Computed values

A La-for-Ba substitution in Ba1 Ca2 Mg1 in C2/m, monoclinic (1-in-8 replacement) was studied in r2SCAN meta-GGA, where its ΔE_sub equals -0.10 eV.
Within HSE06 hybrid DFT, a Li-for-Au substitution in Au1 Ge2 Zr1 in P4/mmm, tetragonal (1-in-8 replacement) is found to have a ΔE_sub of -0.24 eV.
Al1 Co1 Nb1 in Pnma, orthorhombic was studied in PET-OMat-S (machine-learned potential), where its average volume per atom equals 14.7 A^3/atom.
Within LMBJ, nickel orthosilicate spinel is found to have a maximum local spin moment of 1.799 μB. As measured, Ni2SiO4 (Pnma) has an ordered moment of 2.08 μB (for Ni, the larger of two sites' moments, at 2 K, by neutron diffraction, on a powder).
Within HSE06@PBE, 4H-PbI2 in P63mc is found to have a computed direct band gap of 2.886 eV. In experiments on PbI2 (P63mc), the band gap is 2.46 eV (nanostructure, 6 nm, band-edge photoluminescence peak wavelength).
The (010) facet of strontium titanate in P2₁/m, monoclinic (7.7 Å thick film) was studied in HSE12s, where its computed direct band gap equals 5.481 eV. In experiments on bulk SrTiO3 (cubic perovskite, Pm-3m), the smallest direct gap is 3.75 eV (Γ-Γ).
Within rev-vdW-DF2, a neutral Pt-on-Ba antisite in Ba2CaPt7B2 in C2/m (36-atom cell) is found to have a DOS near EF (about ±0.4 eV) of 0.337 states/eV per atom.
Within DFT (PBEsol), the (100) surface of Sr4CaS5 in I4/mmm (6.3 Å film) is found to have a conduction band minimum below the vacuum level of 2.47 eV.
A W-for-Nb substitution in C4 Nb1 Ta4 Ti3 in P3m1, trigonal (1-in-4 replacement) was studied in DFT (PBEsol), where its ΔE_sub equals 0.41 eV.
Be1 Ru4 Sn7 in Cm, monoclinic (middle dopant pair) was studied in DFT (PBEsol) (remark: doubtful), where its pair interaction energy E_int (negative values indicate attraction) equals -0.297 eV.
Cu substituting for Fe in Fe2B in I4/mcm (1 in 16) was studied in DFT (PBEsol), where its lattice parameter a equals 4.991 Å, its lattice constant c equals 4.166 Å, its average distance from the dopant site to its 15 nearest neighbors equals 2.472 Å and its volumetric strain based on volume per atom equals 0.487 %.
Ni1 Ru2 Y3 in P4/mmm, tetragonal was studied in DFT-LDA (remark: doubtful: it includes the strain energy of another functional's geometry), where its ΔEf equals -0.31 eV/atom.
Within SCAN+rVV10, a neutral Al-on-Ga antisite in Al1 As6 Ga2 In3 in Pmm2, orthorhombic (cell size N_atoms = 24) is found to have a computed largest gap near EF of 0.503 eV and a computed gap between the highest occupied and lowest unoccupied levels of 0.503 eV.
Within HSE06 hybrid DFT, Pd1 S2 V1 in P6̄m2, hexagonal is found to have a DOS near EF (about ±0.4 eV) of 0.389 states/eV per atom.
A Pb-for-Ir substitution in B2 IrAl in Pm3̄m, cubic (1-in-16 replacement) was studied in r2SCAN meta-GGA, where its lattice parameter a equals 3.025 Å, its average distance from the dopant site to its 8 nearest neighbors equals 2.735 Å and its volumetric strain based on volume per atom equals 3.227 %.
Within SevenNet-l3i5 (machine-learned potential), the (010) facet of Hg3 S2 Se1 in Cc, monoclinic (12.7 Å thick film) is found to have a γ_surf of 0.12 J/m^2.
The (100) facet of B1 Nb1 V1 in I4/mmm, tetragonal (9.9 Å thick film) was studied in r²SCAN+D3(BJ), where its workfunction equals 3.99 eV.
The (100) facet of Ge4 Nb1 W1 in C2/m, monoclinic (12.5 Å thick film) was studied in r2SCAN meta-GGA, where its computed bandgap equals 0.00 eV.
Within DFT (PBEsol), Y2Ag2SeSTe2 in Cm is found to have an average volume per atom of 25.4 A^3/atom.
Within vdW-DF2, the (010) facet of Ag1 Cr1 Se3 Sn1 in Cmcm, orthorhombic (14.4 Å thick film) is found to have a workfunction of 4.89 eV.
Hg1 Mg4 Se1 Te4 in Imm2, orthorhombic was studied in MS1, where its me* equals 0.22 m_0.
A neutral Se vacancy (site 3 of 3) in a sheet of Hf3TiS5Se3 (36-atom cell) was studied in r2SCAN meta-GGA, where its maximum local spin moment equals 0.645 μB.
Within N12, In6 S1 Se1 in P2/m, monoclinic is found to have a DOS near EF (about ±0.4 eV) of 0.390 states/eV per atom.
V substituting for Ti (next to 8 Ir and 4 Ti) in Ti5MnIr6 in P2/m (1 in 10) was studied in HSE06 hybrid DFT (remark: not the ground state), where its DOS near EF (about ±0.4 eV) equals 0.276 states/eV per atom, its spin polarization near the Fermi level equals 4.63 %, its net spin magnetisation per cell equals 11.07 μB and its maximum local spin moment equals 4.264 μB.